First-principles data

- rhombohedral CeYLu2O6 (R32): DFT (PBEsol) cell volume per atom 13.8 Å³/atom
- cubic MgO (magnesium monoxide) (Fm-3m): DFT (PBEsol) incompressibility 158 GPa [experiment: bulk modulus = 164 GPa]
- cubic MnS (manganous sulfide) (Fm-3m): DFT (PBEsol) (remark: not the ground state) magnetic moment per atom 2.11 Bohr magnetons per atom
- Zn3InGaO6 (R3m), +3.6% biaxial strain in the (0001) plane: DFT (PBE) conduction-band effective mass 0.18 m₀ [experiment: unstrained Zn3InGaO6 (R-3m): electron mass = 0.2 m_e (Seebeck coefficient against carrier density)]
- monoclinic SnGeS2Se2 (Pm), +2.4% strain along the [001] axis, no transverse cell relaxation: B3LYP theoretical smallest direct gap 1.554 eV
- triclinic Sn3Ge3Si6N16 (P1), (010) plane strained biaxially by -0.75%: PET-OMat-S+D3(BJ) (machine-learned potential) cell volume per atom 12.2 Å³/atom
- tetragonal BaCaTi2O6 (P4/mmm), cell parameters taken from BaSrTi2O6: DFT (PBEsol) lowest zone-center optical phonon frequency (negative if imaginary) -156.6 cm^-1, ε_∞ (isotropic average) 6.575, isotropically averaged refractive index n(λ → ∞) 2.564, n_e − n_o 0.008
- orthorhombic Ti2VC3 (Immm): DFT (PBEsol) lattice parameter a 2.990 Å, lattice constant b 4.232 Å, unit-cell parameter c 8.987 Å, ρ 5.337 g/cm^3, average nearest-neighbor distance ⟨d_NN⟩ 2.104 Å, min. Ti–1NN distance 2.116 Å
- tetragonal MnFeNi6 (P4/mmm), (100) plane strained biaxially by +1.5%: DFT (LDA) magnetic moment per atom 1.17 Bohr magnetons per atom
- orthorhombic Ba2TiPbO6 (Amm2), (100) plane strained biaxially by +2.4%: DFT (PBE) theoretical smallest direct gap 1.448 eV
- rhombohedral PtAu (R-3m): DFT (r2SCAN) electronic density of states near the Fermi level (within about 0.2 eV) 0.529 states/eV per atom, mean magnitude of the group velocity on the Fermi surface 6.988 10⁵ m/s
- Ga3BSb4 (R3m): DFT (PBE) cell volume per atom 27.0 Å³/atom
- monoclinic LiMn3O6 (Cm): DFT (r2SCAN) magnetic moment per atom 1.00 Bohr magnetons per atom
- tetragonal SnCdO2 (P4/nmm): SCAN (remark: doubtful: it includes the strain energy of another functional's geometry) formation energy per atom -1.01 eV per atom
- orthorhombic CoPt2Si6 (Immm): DFT (PBEsol) cell volume per atom 14.7 Å³/atom
- rhombohedral In6GaSb7 (R3m): SevenNet-0 (machine-learned potential) C44 11.72 GPa, Poisson's ratio (Voigt–Reuss–Hill average) 0.348, Vickers hardness H_V from an empirical formula 1.907 GPa, aggregate compressional wave velocity V_P 3.177 km/s, v_t (polycrystal) 1.534 km/s, elastic Debye temperature θ_D 156.1 K